Computed values

Calculations on Fe2NCl [C2] with DFT (PBEsol) (remark: doubtful) yield a heat of formation of 0.0 eV atom⁻¹.

Calculations on W2SnMoSe4Te4 [Cm] with DFT (PBE) (remark: doubtful: it includes the strain energy of another functional's geometry) yield a heat of formation of -0.1 eV atom⁻¹.

Calculations on ordered Ga2S1.5Te1.5 [Immm] (at 4 GPa) with DFT (r2SCAN) yield a unit-cell parameter a of 3.719 angstrom, a b of 5.583 angstrom, a cell parameter along the c axis of 20.19 angstrom, a D_calc of 6.006 g/cm³, a mean nearest-neighbour distance of 2.590 angstrom and a minimum first-shell distance around S of 2.399 angstrom.

Calculations on intermetallic MnRhAuSn [F-43m] (at 15 GPa) with DFT (PBE) yield a magnetization M of 1.0 μB per atom.

With DFT (PBE), we obtain for a sheet of Zr3S2Se4 (on the lattice of Sn3S2Se4) a mean nearest-neighbour distance of 2.634 angstrom, a separation of the outermost nuclei along the surface normal of 3.183 angstrom and a Zr-site bond length averaged over the 6 nearest neighbours of 2.669 angstrom.

Calculations on ordered Mg0.5Zn0.5Se [P3m1] (+0.8% biaxial strain in the (0001) plane) with DFT (PBEsol) yield an atomic volume of 24 Å3/atom.

With PET-OMAD-S (machine-learned potential), we obtain for Ni3Cu3Sn2 [Pmm2] an atomic volume of 13 Å3/atom.

Calculations on a two-dimensional structure of ordered Bi2S1.5Se1.5 with TPSS yield an electron affinity of 4.5 eV.

Calculations on CaTaNb2O6 (calcium tantalum niobium oxide) [Amm2] with DFT (PBEsol) yield a N(E) within ~0.2 eV of E_F of 0.306 states/eV per atom.

With DFT (PBEsol), we obtain for TaRuSi (tantalum ruthenium silicide) [Ima2] (+1% biaxial strain in the (001) plane) an atomic volume of 15 Å3/atom.

Calculations on SnO2 (tin oxide) [P3_221] (at 4 GPa) with DFT (PBE) yield an atomic volume of 15 Å3/atom. In the lab, SnO2 (P42/mnm) at ambient pressure shows a volume of 11.91 Å³/atom (diffraction).

With PET-OMAD-S (machine-learned potential), we obtain for InBP2 [R3m] an elastic constant C44 of 44.38 GPa.

Calculations on TaWS2Se2 [P3m1] with PBE+D3(BJ) yield an atomic volume of 19 Å3/atom.

Calculations on cubic perovskite KNiF3 [Pm-3m] (+1.2% uniaxial strain along [110]) with DFT (PBE) yield a D_calc of 3.838 g/cm³, a mean nearest-neighbour distance of 2.194 angstrom, a minimum first-shell distance around K of 2.853 angstrom, a longest K bond length in the first coordination shell of 2.901 angstrom and a strain averaged over the two transverse directions of -0.361 %. Experimentally, unstrained KNiF3 (perovskite, Pm-3m) has a density of 3.99 g/cm³.

With GFN1-xTB (tight binding), we obtain for SnSi5 (tin silicide) [C2/m] a θ_D from elastic constants of 400.9 K.

Calculations on HfZr2TiO8 [C222] (-2% biaxial strain in the (001) plane) with DFT (PBEsol) yield an energy difference ΔE with respect to the unstrained lattice of 6.333 meV/atom and a half-trace of the in-plane stress tensor (compression negative) of -3.716 GPa.

Calculations on Cr4Pd4Ga2Si5 (chromium palladium gallium silicide) [I4/mmm] with DFT (PBE) yield a unit-cell parameter a of 12.97 angstrom and a cell parameter along the c axis of 5.258 angstrom.

With DFT (PBE), we obtain for a two-dimensional structure of WMoSe3Te (+0.75% uniaxial strain in its plane, at right angles to a shortest lattice vector) a calculated energy band gap of 1.3 eV.

With DFT (LDA), we obtain for a two-dimensional structure of CrMoO6 (chromium molybdenum oxide) (+1% biaxial strain in its plane) a harmonic mean of the directional hole effective masses of 1.121 m₀, an energy difference ΔE with respect to the unstrained lattice of 1.334 meV/atom and an avg. in-plane σ_2D (tension > 0) of 1.249 N/m.

Calculations on Rh3AgB4 (rhodium silver boride) [Pmm2] (+1.5% uniaxial strain along [001], other dimensions held) with PET-OMAD-S (machine-learned potential) (remark: doubtful: it relaxed to a cell whose proportions differ from the given one's by over 8%) yield an energy difference ΔE with respect to the unstrained lattice of 2.766 meV/atom and a uniaxial stress (tension positive) of 5.449 GPa.

With SevenNet-0 (machine-learned potential), we obtain for Sn2FeNbO6 (tin iron niobium oxide) [P4/mmm] (remark: not the ground state) an atomic volume of 13 Å3/atom.

Calculations on DyPtBi [F-43m] (+3.6% biaxial strain in the (001) plane) with DFT (PBE) yield a N(E) within ~0.2 eV of E_F of 5.310 states/eV per atom, a mean magnitude of the group velocity on the Fermi surface of 0.285 10⁵ m/s, a spin polarization around the Fermi energy of -96.68 % and a maximum atom-resolved spin moment of 4.776 μ_B.

With DFT (PBEsol), we obtain for SnPbSe2 [R-3m] (-3.6% biaxial strain in the (10-10) plane) a unit-cell parameter a of 4.337 angstrom, a cell parameter along the c axis of 20.14 angstrom, a D_calc of 7.634 g/cm³, a mean nearest-neighbour distance of 2.949 angstrom, a minimum first-shell distance around Sn of 2.932 angstrom and a longest Sn bond length in the first coordination shell of 2.976 angstrom.

Calculations on CaCu5-type LaNi5 with PW91 yield a N(E) within ~0.2 eV of E_F of 0.944 states/eV per atom, a spin polarization around the Fermi energy of -33.77 % and a maximum atom-resolved spin moment of 0.334 μ_B.